Simulation summary

In the lab, NaO (P-62m) shows a volume of 12.48 Å³/atom (diffraction). DFT (PBEsol) gives NaO (C2/m) a volume of 13.7 Å³/atom.

r2SCAN+D3(BJ) gives HfZr2S3Te3 (Cm) a volume of 27.0 Å³/atom.

DFT-LDA gives Cd3HgO4 (Pm-3m) a volume of 12.9 Å³/atom.

Experimentally, unstrained Bi (R-3m) has a volume of 35.38 Å³/atom (diffraction). HSE06 hybrid DFT gives rhombohedral Bi (R-3m) (+0.8% biaxial strain parallel to (11-20)) a volume of 36.4 Å³/atom.

DFT (PBEsol) predicts that GaScIn2N4 (C2/m) has a volume of 11.5 Å³/atom.

HSE06 hybrid DFT gives WSn (I4/mmm) a volume of 20.4 Å³/atom.

HSE03 gives Ag2HfP2 (P-3m1) a volume of 18.4 Å³/atom.

MACE-MPA-0 (machine-learned potential) predicts that HfPtCuSi2 (I-4m2) has a volume of 15.0 Å³/atom.

r2SCAN meta-GGA predicts that ScAgCuIn (F-43m) (-1% biaxial strain parallel to (001)) has a volume of 17.6 Å³/atom.

r2SCAN-L gives Zr4CN3 (Pmmm) a volume of 12.3 Å³/atom.

DFT (PBEsol) predicts that MgSe (P42/mnm) (-0.8% biaxial strain in the (100) plane) has a volume of 27.2 Å³/atom.

HSEsol gives Hf4RhAg (P4/mmm) a volume of 19.3 Å³/atom.

HISS predicts that CaIn2SnO6 (R3) has a volume of 12.7 Å³/atom.

DFT-LDA predicts that Pb4SnSTe4 (R3m) has a volume of 30.1 Å³/atom.

PET-MAD-S 1.6+D3(BJ) (machine-learned potential) gives ordered AlP0.6As0.4 (Imm2) a volume of 21.1 Å³/atom.

r2SCAN meta-GGA predicts that IrPtSi2 (Pmc21) has a volume of 14.6 Å³/atom.

MS-B86bl predicts that Mg6Ti2NbPb3 (C2/m) has a volume of 20.8 Å³/atom.

In experiments on unstrained MnB2 (P6/mmm), the volume is 7.93 Å³/atom (diffraction). MACE-MPA-0 (machine-learned potential) gives AlB2-type MnB2 (uniaxially strained by -0.75% along [1-100]) a volume of 7.1 Å³/atom.

r2SCAN meta-GGA gives ordered InAs0.5Sb0.5 (C2/m) a volume of 25.5 Å³/atom.

AM05+SOC predicts that Sn7C (P-43m) has a volume of 29.6 Å³/atom.

DFT (PBEsol) gives RuCuO3 (Pmmm) a volume of 11.0 Å³/atom.

MS-B86bl gives CrB-type YCo (Cmcm) a volume of 20.2 Å³/atom.

PET-OMAD-S (machine-learned potential) predicts that Zr4BN3 (Pm-3m) has a volume of 12.3 Å³/atom.

PET-MAD-S 1.6 (machine-learned potential) predicts that Sc6PtAuIn4 (I4/mmm) has a volume of 21.1 Å³/atom.